Q: What does r²SCAN+rVV10 give for Ba3Zr2S7 [P21/m]?
A: The atomic volume is 26.4 Å³/atom.
Measurements on Ba3Zr2S7 (I4/mmm) find a volume of 26.55 Å³/atom (295 K, diffraction).

Q: What does r²SCAN give for monoclinic Ag14Hg6TcSi7O28 [C2, #5]?
A: The atomic volume is 14.1 Å³/atom.

Task: estimate the r²SCAN result for cubic Mg2CuZn3 [P4332, #212].
Answer: atomic volume 15.4 Å³/atom

Task: estimate the r²SCAN+D4 result for LiCdSiO3(OH) [P21].
Answer: atomic volume 11.1 Å³/atom

Task: estimate the r²SCAN result for tetragonal KSr2VO5 [I4/mcm, #140].
Answer: atomic volume 15.5 Å³/atom

Task: estimate the r²SCAN result for monoclinic HgV2TeO8 [P21/c, #14].
Answer: atomic volume 15.6 Å³/atom

Q: What does r²SCAN give for orthorhombic HfSn2 [Fddd, #70]?
A: The atomic volume is 25.1 Å³/atom.

Q: What does r²SCAN give for Ca2HfTiO6 [P21/c]?
A: The atomic volume is 11.9 Å³/atom.

Q: What does r²SCAN give for cubic CoIr3Be4 [Im-3m, #229]?
A: The atomic volume is 10.4 Å³/atom.

Task: estimate the r²SCAN result for CaY2Al6 [I41/amd].
Answer: atomic volume 20.4 Å³/atom

Task: estimate the r²SCAN result for monoclinic Fe3Ga2 [C2/m, #12].
Answer: atomic volume 13.7 Å³/atom

Task: estimate the r²SCAN result for hexagonal Zr3PbB5 [P-6m2, #187].
Answer: atomic volume 12.9 Å³/atom

Q: What does r²SCAN give for orthorhombic HfGe24Si11O72 [P222, #16]?
A: The atomic volume is 15.2 Å³/atom.

Task: estimate the r²SCAN result for tetragonal Ti4N3 [I4/mmm, #139].
Answer: atomic volume 10.8 Å³/atom

Q: What does r²SCAN give for monoclinic BaThSiO5 [P21/c, #14]?
A: The atomic volume is 15.6 Å³/atom.

Q: What does r²SCAN give for chalcopyrite lithium aluminum telluride?
A: The atomic volume is 30.2 Å³/atom.

Q: What does HSE06+D3 give for rhombohedral Cd5Mn(OH)2Cl10 [R-3m, #166]?
A: The atomic volume is 20.5 Å³/atom.

Q: What does r²SCAN give for orthorhombic tripotassium phosphate (K3PO4) [Pnma, #62]?
A: The atomic volume is 16.8 Å³/atom.

Q: What does r²SCAN give for TiNbO3 [R-3]?
A: The atomic volume is 11.0 Å³/atom.

Q: What does r²SCAN give for CaMgAl2Si2N6 [Pc]?
A: The atomic volume is 11.2 Å³/atom.

Q: What does r²SCAN give for Sc9Os6Te2 [P4mm]?
A: The atomic volume is 20.5 Å³/atom.

Q: What does r²SCAN give for monoclinic Li22Be10O21 [C2, #5]?
A: The atomic volume is 7.8 Å³/atom.

Task: estimate the r²SCAN result for monoclinic V5S9 [C2/m, #12].
Answer: atomic volume 18.0 Å³/atom

Task: estimate the r²SCAN result for monoclinic ZnSc3GaAl2O10 [P2/m, #10].
Answer: atomic volume 10.7 Å³/atom

Task: estimate the r²SCAN result for zeta′-Ag2Ga.
Answer: atomic volume 16.8 Å³/atom

Task: estimate the r²SCAN result for rhombohedral CaPb(BO3)2 [R-3, #148].
Answer: atomic volume 11.7 Å³/atom

Task: estimate the r²SCAN result for LiGaAlSbO6 [Pna21].
Answer: atomic volume 10.2 Å³/atom

Q: What does HSE06+D3 give for Rb2S [P63/mmc]?
A: The atomic volume is 36.0 Å³/atom.
When Rb2S (Fm-3m) is measured, the volume is 37.31 Å³/atom (diffraction).

Task: estimate the r²SCAN result for cubic LiZr3Zn2N [Fd-3m, #227].
Answer: atomic volume 16.1 Å³/atom

Q: What does r²SCAN give for monoclinic HfInB [C2/m, #12]?
A: The atomic volume is 16.2 Å³/atom.

Task: estimate the r²SCAN result for BaSi5BO2N7 [P1].
Answer: atomic volume 11.3 Å³/atom

Q: What does r²SCAN+rVV10 give for orthorhombic Cu2MgGeSe4 [Pmn21, #31]?
A: The atomic volume is 22.3 Å³/atom.